Calculated properties

ordered Hf0.75Zr0.25N (Pm-3m, #221)
functional: rev-vdW-DF2
DOS within ~0.4 eV of E_F: 0.305 states/eV per atom

Cd3ZnS2Se2 (P3m1), neutral Zn-on-Cd antisite (next to 1 S and 3 Se), 32-atom cell
functional: DFT-PBE
average outward relaxation of the first-neighbor shell around the defect: -0.149 Å
largest atomic shift in the host crystal: 0.185 Å

La3SiI5 (P-1), (010) surface, 8.7 Å film
functional: DFT-PBEsol
electron affinity (EA): 3.46 eV

TaSnS4 (P2/m, #10), neutral tantalum antisite on the tin site, 24-atom cell, μ_i = μ_i(pure element)
functional: PBE+D3(BJ)
formation energy: -1.65 eV

ordered InTe0.5Se0.5 (P4/mmm, #123)
functional: DFT (LDA)
remark: doubtful: it includes the strain energy of another functional's geometry
mixing enthalpy with respect to Fm-3m InTe and Fm-3m InSe: 27.84 meV atom⁻¹

bcc Fe (Im-3m, #229)
functional: DFT-PBEsol
DOS within ~0.4 eV of E_F: 0.942 states/eV per atom
spin polarisation near the Fermi level: 35.32 %
G_VRH: 104.4 GPa
E_VRH: 271.1 GPa
C11: 328.6 GPa
C12: 173.1 GPa
experimental value: shear modulus 82 GPa (α bcc), Young's modulus 211.4 GPa (293 K, soft), C11 233.1 GPa (α, single crystal, 300 K, adiabatic), C12 140 GPa (α, 298 K)

alpha-Pt2Si
functional: DFT-PBEsol
mean atomic volume: 15.3 Å³/atom
experimental value: volume 15.49 Å³/atom (diffraction)

ZrTaC2 (R-3m, #166), (11-20) slab, slab thickness = 8.0 Å
functional: DFT (LDA)
workfunction: 3.56 eV